formula  space group  system  functional  remark  result  observed
TiPd2  No. 139  -3% uniaxial strain along [001], other dimensions held  HSE06  without LO-TO splitting  top optical phonon 232 cm-1  -
Cu2AgSn2  P-3m1  -  r²SCAN+D3(BJ)  -  volume 18.3 Å³/atom  -
thortveitite-type Sc2Ge2O7  C2/m  +1.5% biaxial strain in the (100) plane  HSE06  -  lattice constant a 6.458 Å; lattice constant b 8.850 Å; lattice constant c 4.997 Å; density 4.147 g/cm³; mean distance to the nearest neighbour 1.809 Å; shortest distance from Ge to its first shell of neighbours 1.724 Å  -
KGeAs  No. 186  -  r2SCAN  -  volume 27.2 Å³/atom  -
Ba4SeS2Te  No. 47  +1.5% uniaxial strain along [001]  PBEsol  -  energy relative to the unstrained cell 1.175 meV/atom; uniaxial stress, positive in tension 0.716 GPa  -
Ti2Cr  Cmcm  at 8 GPa  LDA  -  density of states within about 0.2 eV of the Fermi level 1.236 states/eV per atom  -
Ba2Y2O5  No. 12  -1.5% uniaxial strain along [100]  PBEsol  without LO-TO splitting  top optical phonon 509 cm-1  -
Cd3ZnS3Te  No. 156  +3% biaxial strain in the (0001) plane  r2SCAN  -  strain normal to the (0001) plane -2.389 %  -
Sc2Ga  I4/mmm  -  MACE-MPA-0 (machine-learned potential)  -  volume 21.3 Å³/atom  -
C40 chromium disilicide  No. 180  -  SevenNet-l3i5 (machine-learned potential)  without LO-TO splitting  top optical phonon 391 cm-1  highest zone-centre phonon 456 cm⁻¹ (single crystal, 295 K, circularly polarised Raman)
ordered ZnSe0.75Te0.25  No. 121  -  vdW-DF3-opt1  -  mean electron mass 0.08 m_e  -
TiGeTe  P4/nmm  -  MACE-MPA-0 (machine-learned potential)  -  elastic constant C44 73.48 GPa; Poisson's ratio (Hill average) 0.169; longitudinal speed of sound in a polycrystal 5.040 km/s; transverse speed of sound in a polycrystal 3.182 km/s; elastic Debye temperature 388.0 K  -
Ca2ZnCd3Ga2Al2  No. 5  -  LDA  -  density of states within about 0.2 eV of the Fermi level 0.345 states/eV per atom  -
YbPd2Si2  No. 139  -  MACE-MPA-0 (machine-learned potential)  -  energy of formation -0.84 eV/atom  -
Sc3AlC  No. 194  -  PBEsol  -  density of states within about 0.2 eV of the Fermi level 0.301 states/eV per atom  -
CdZr2Al  No. 123  -  LDA  -  volume 19.0 Å³/atom  -
LaHfAu2Ga2  No. 187  -  HSE06  -  density of states within about 0.2 eV of the Fermi level 0.584 states/eV per atom  -
SrCaO2  R-3m  -3% biaxial strain in the (11-20) plane  PET-OMat-S (machine-learned potential)  -  volume 15.2 Å³/atom  -
WCu2In  No. 123  on the lattice of WIr2In  OFR2  -  density of states within about 0.2 eV of the Fermi level 0.406 states/eV per atom; mean Fermi velocity 5.447 10⁵ m/s  -
NaK2Br3  I4/mmm  -  LDA  -  mean electron mass 0.35 m_e  -
ScClI2  No. 12  -  HSE06+D3  -  mean distance from I to its 2 nearest neighbours 2.879 Å  -
VMo5  No. 65  -  HISS  doubtful: the k-mesh, or the interpolation on it, may be too coarse  density of states within about 0.2 eV of the Fermi level 0.399 states/eV per atom  -
wurtzite BeTe  P63mc  -  GFN1-xTB (tight binding)  -  volume 21.4 Å³/atom  -
Ti2AgAl3  No. 65  +0.75% biaxial strain in the (010) plane  r2SCAN  -  longest distance from Ag to its first shell of neighbours 2.884 Å; strain normal to the (010) plane -0.572 %  -
BiMoN3  No. 63  -3% biaxial strain in the (001) plane  HSE06  -  calculated smallest direct gap 1.806 eV; energy relative to the unstrained cell 19.78 meV/atom; mean in-plane stress, positive in tension -8.139 GPa  -
Sc3RhZn2  No. 123  -  r2SCAN  -  calculated band gap 0.00 eV  -
Be3Zn5S7Se  No. 156  -  PET-MAD-S 1.6 (machine-learned potential)  -  bulk modulus 79 GPa  -
CdAu5Ag2  No. 71  -  r²SCAN+SOC  -  density of states within about 0.4 eV of the Fermi level 0.291 states/eV per atom  -
YNbO4  Cmmm  -  PBEsol  -  hole mass (harmonic mean over directions) 2.250 m_e; shear modulus (Hill average) 77.61 GPa; Young's modulus (Hill average) 203.9 GPa; Poisson's ratio (Hill average) 0.313; longitudinal speed of sound in a polycrystal 7.408 km/s  -
Pb3Ge5  R3m  -  HSE06  -  calculated band gap 0.00 eV  -
K2NiF4-type Ba2ZrO4  -  -1.5% biaxial strain in the (001) plane  SevenNet-l3i5+D3(BJ) (machine-learned potential)  -  energy relative to the unstrained cell 5.707 meV/atom; mean in-plane stress, positive in tension -3.660 GPa  -
InGa4P2As3  No. 160  at 3 GPa  PBEsol  -  volume 21.8 Å³/atom  -